DFT results

- Mn₂Co₃NiGe₂ (space group I4̄2d), transition: Curie: PBE linear response, Monte Carlo Curie temperature from linear response 887 K
- FeIrGe (space group F-43m), transition: Curie: PBE linear response, Monte Carlo Curie temperature from linear response 731 K
- half-Heusler MnPdSb, transition: Curie: PBE linear response, Monte Carlo Curie temperature from linear response 769 K; vs measured: Curie temperature = 500 K
- MnFeGaSe₄ (space group I4̄), transition: Curie: r2SCAN linear response, Monte Carlo Curie temperature from linear response 447 K
- FePd₃ (space group P6₃/mmc), transition: Curie: PBE linear response, Monte Carlo Curie temperature from linear response 534 K; vs measured: FePd3 (Cu3Au type, Pm-3m): Curie temperature = 540 K
- Fe₃O₄ (space group Imma), transition: Curie: r2SCAN+U linear response, Monte Carlo Curie temperature from linear response 662 K; vs measured: Fe3O4 (magnetite, Fd-3m): Curie temperature = 850 K (approximate value)
- YFe₂Co₃ (space group P6/mmm), transition: Curie: PBE linear response, Monte Carlo Curie temperature from linear response 1377 K
- Mn₂Co₂RhSb (space group P3̄m1), transition: Curie: r2SCAN linear response, Monte Carlo Curie temperature from linear response 1044 K
- TaVO₄ (space group I4₁md), transition: Curie: PBE+U linear response, Monte Carlo Curie temperature from linear response 65 K
- Ba₂CrRuO₆ (space group P6₃mc), transition: Curie: r2SCAN linear response, Monte Carlo Curie temperature from linear response 626 K
- NaCuNiF₆ (space group Pc), transition: Curie: PBE+U linear response, Monte Carlo Curie temperature from linear response 492 K
- Fe₂Ir (space group P3̄m1), transition: Curie: r2SCAN linear response, Monte Carlo Curie temperature from linear response 1328 K
- Li₂Mn₃NbO₈ (space group C2/m): r2SCAN linear response, Monte Carlo Curie temperature from linear response 196 K
- Mn₂NiAuSb₂ (space group P4̄m2), transition: Curie: PBE linear response, Monte Carlo Curie temperature from linear response 396 K
- Ba₂MnReO₆ (space group Fm3̄m), transition: Curie: r2SCAN linear response, Monte Carlo Curie temperature from linear response 242 K; vs measured: Curie temperature = 105 K (B-site ordered perovskite)
- MnCoB (space group P-62m), transition: Curie: PBE linear response, Monte Carlo Curie temperature from linear response 1135 K
- FeB-type MnB (space group Pnma), transition: Curie: PBE linear response, Monte Carlo Curie temperature from linear response 809 K; vs measured: Curie temperature = 578 K
- TiMnIr₂ (space group Fm3̄m), transition: Curie: r2SCAN linear response, Monte Carlo Curie temperature from linear response 339 K
- L21 TiMnCo₂, transition: Curie: r2SCAN linear response, Monte Carlo Curie temperature from linear response 1215 K